First-principles data

hcp columbium (P6$_{3}$/mmc, no. 194) by r²SCAN => mean atomic volume 18.6 Å³/atom; vs expt.: Nb (Im-3m): volume 17.98 Å³/atom (diffraction)
LuTi$_{5}$ (P6/mmm, no. 191) by GGA-PBEsol => mean atomic volume 19.2 Å³/atom